{"formula": "V₂FeNiSn₂", "sg": "I4̄2d", "case": "neutral point defect Vac_Sn, periodic cell with 24 atoms", "xc": "GGA-PBEsol", "net spin moment of the cell [μB]": 2, "largest spin moment on one atom [μB]": 1.869}
{"formula": "AlP₃", "sg": "R3̄m", "case": "(112̄0) face, 10.6 Å thick film", "xc": "GGA-PBEsol", "electron affinity [eV]": 4.93}
{"formula": "NbPt2Al5", "sg": "Fmmm", "xc": "MS0", "density of states within about 0.4 eV of the Fermi level [states/eV per atom]": 0.392}
{"formula": "Bi₂SeSCl₂", "sg": "Pmc2₁", "xc": "r2SCAN+D3(BJ)", "density [g/cm³]": 6.091, "mean distance to the nearest neighbour [Å]": 2.762, "lattice constant a [Å]": 3.997, "lattice constant b [Å]": 11.13, "lattice constant c [Å]": 7.355, "mean distance from S to its 3 nearest neighbours [Å]": 2.691}
{"formula": "Ag₂TcBr₆", "sg": "R3̄", "case": "two-dimensional structure, 1L", "xc": "MS-B86bl", "density of states within about 0.2 eV of the Fermi level [states/eV per atom]": 1.245}
{"formula": "Ba2ScTiO6", "sg": "Fm-3m", "xc": "AM05", "net moment [μB per atom]": 0.00}
{"formula": "Ba₈CuGa₂", "sg": "C2/m", "xc": "r2SCAN+SOC", "volume [Å³ per atom]": 42.8}
{"formula": "Ba2In5Ga3", "sg": "P-4m2", "case": "neutral Ga interstitial, 30-atom cell", "xc": "GGA-PBEsol", "density of states within about 0.4 eV of the Fermi level [states/eV per atom]": 0.363}
{"formula": "YbNi₂Sn", "sg": "Pm3̄m", "xc": "GGA-PBEsol", "volume [Å³ per atom]": 16.5, "experimental value": "YbNi2Sn (Fm-3m): volume = 16.04 Å³/atom (diffraction)"}
{"formula": "Ni3Si4", "sg": "R-3m", "case": "(11-20) surface, 9.0 Å film", "xc": "LDA", "work function [eV]": 5.09}
{"formula": "Y3Se2", "sg": "P-3m1", "case": "Cl substituting for Se, 1 in 14", "xc": "HSE", "substitution energy [eV]": 1.22}
{"formula": "magnesium orthogermanate (Mg₂GeO₄)", "sg": "Pbam", "xc": "vdW-DF2", "calculated widest gap near the Fermi level [eV]": 3.648, "calculated gap between filled and empty levels [eV]": 3.648, "experimental value": "Mg2GeO4 (spinel, Fd-3m): optical gap = 5.1 eV (film, spectroscopic ellipsometry)"}
{"formula": "In₆NP₅", "sg": "Pmm2", "case": "point defect Fe_In (site 4 of 4), substituted fraction x = 1/12", "xc": "r²SCAN", "lattice constant a [Å]": 4.031, "lattice constant b [Å]": 12.21, "lattice constant c [Å]": 5.667, "mean distance from the doped site to its 4 nearest neighbours [Å]": 2.345, "change in volume per atom [%]": -2.310}
{"formula": "LaPd2GeSb", "sg": "P4/nmm", "case": "(110) surface, 4.5 Å film", "xc": "HSE12", "work function [eV]": 4.34}
{"formula": "Sc₃Pd₂NiSn₃", "sg": "P6̄2m", "xc": "HISS", "density of states within about 0.4 eV of the Fermi level [states/eV per atom]": 0.236}
{"formula": "6H-barium ruthenate", "case": "point defect Mn_Ru (site 2 of 2), substituted fraction x = 1/6", "xc": "HSE", "remark": "doubtful: the run may have ended in a false, metastable or unconverged electronic or spin state", "spin polarisation near the Fermi level [%]": -49.66, "net spin moment of the cell [μB]": 1}
{"formula": "ZnPS3", "sg": "R-3", "case": "sheet, 1 layer", "xc": "HSE06+D3", "cleavage energy [J/m²]": 0.22}
{"formula": "K₃BP₂", "sg": "C2/c", "case": "neutral point defect Arᵢ, periodic cell with 24 atoms", "xc": "SOGGA", "calculated widest gap near the Fermi level [eV]": 1.562, "calculated gap between filled and empty levels [eV]": 1.562}
{"formula": "La₃Pt₂In₃", "sg": "P6̄2m", "case": "neutral point defect Pt_La, 24-atom supercell, referenced to the pure elements", "xc": "HSE", "remark": "doubtful: it includes the strain energy of another functional's geometry", "defect formation energy [eV]": 2.18}
{"formula": "HfCo₂Al₅", "sg": "I4/mmm", "case": "(100) face, 5.9 Å thick film", "xc": "r²SCAN", "surface energy [J/m²]": 2.22}
{"formula": "LaY₅Sn₃N₂", "sg": "Imm2", "xc": "r²SCAN", "density of states within about 0.4 eV of the Fermi level [states/eV per atom]": 0.162, "energy of mixing from La6Sn3N2 and Y6Sn3N2 in the I4/mmm structure [meV/atom]": 34.30}
{"formula": "laitakarite (Bi₄Se₃)", "case": "point defect Si_Bi (3-fold site), substituted fraction x = 1/16", "xc": "r2SCAN+rVV10", "substitution energy [eV]": 1.37}
{"formula": "Ra₂Sn", "sg": "Fm3̄m", "case": "(111) face, 9.8 Å thick film", "xc": "HSE", "ionization potential [eV]": 2.23}
{"formula": "Y₃GaSe₄S₂", "sg": "P1", "xc": "MACE-MPA-0 (machine-learned potential)", "shear modulus (Hill average) [GPa]": 23.64, "Young's modulus (Hill average) [GPa]": 61.59, "highest zone-centre vibration of the computed cell [cm⁻¹]": 307.6, "energy of mixing from Y3GaS6 and Y3GaSe6 in the Cmc21 structure [meV/atom]": 3.121, "Poisson's ratio (Hill average)": 0.303, "longitudinal speed of sound in a polycrystal [km/s]": 4.221}
{"formula": "V₁₁Ru", "sg": "Immm", "xc": "GGA-PBEsol", "bulk modulus [GPa]": 212}
{"formula": "Ca₅Mg", "sg": "P4/mmm", "case": "(110) face, 11.1 Å thick film", "xc": "r²SCAN", "mean distance to the nearest neighbour [Å]": 3.588, "distance between the film's outermost nuclei [Å]": 8.431, "shortest distance between two atoms [Å]": 3.331}
{"formula": "VNi6Ge6", "sg": "P6/mmm", "case": "(10-11) surface, 7.5 Å film", "xc": "r2SCAN+rVV10", "remark": "doubtful: it includes the strain energy of another functional's geometry", "surface energy [J/m²]": 1.61}
{"formula": "bismuth telluride (Bi₂Te₃)", "sg": "Pnma", "xc": "r2SCAN+D3(BJ)", "hole mass (harmonic mean over directions) [m_e]": 0.341, "experimental value": "Bi2Te3 (R-3m): hole mass = 0.21 m_e (300 K)"}
{"formula": "CoRh₃Te₄Br₄", "sg": "R3m", "xc": "r2SCAN+rVV10", "volume [Å³ per atom]": 24.8}
{"formula": "Sc₂SbS", "sg": "R3̄m", "xc": "r²SCAN", "lattice constant a [Å]": 3.884, "lattice constant c [Å]": 19.55, "density [g/cm³]": 4.752, "mean distance to the nearest neighbour [Å]": 2.720, "shortest distance between two atoms [Å]": 2.664}
{"formula": "SrIrZn2", "sg": "R-3m", "xc": "GGA-PBEsol", "remark": "without LO-TO splitting", "top optical phonon [cm⁻¹]": 211}
{"formula": "Tl₂SeI₄", "sg": "I4/mmm", "xc": "HSE", "calculated smallest direct gap [eV]": 2.328, "hole mass (harmonic mean over directions) [m_e]": 0.780}